Measurements on TiN (Fm-3m) find a work function of 3.74 eV (approximate value). With vdW-DF, we obtain for the (110) surface of rock-salt TiN [Fm-3m] (4.5 Å film) a WF of 3.07 eV.

When CsPbI3 (orthorhombic perovskite, Pnma) is measured, the ionisation energy is 6.25 eV (film, UPS with fitted band onset). With DFT (PBEsol), we obtain for a delta-CsPbI3(010) slab (9.5 Å thick film) an ionisation energy of 5.67 eV.

Calculations on a TiAuCu2(110) slab [P4/mmm, tetragonal] (4.5 Å thick film) with BLYP yield a mean density of states in a window of roughly ±0.2 eV centred on E_F of 0.914 states/eV per atom, a spin polarization near E_F of 25.12 % and a max. atomic spin moment m_s of 0.385 μB.

With rSCAN, we obtain for the In_Si defect (site 2 of 4) in Si6CGe5 [Pmm2, orthorhombic] (site fraction 1/12) (remark: doubtful) a net spin magnetic moment per cell of 0.010 μB and a max. atomic spin moment m_s of 0.001 μB.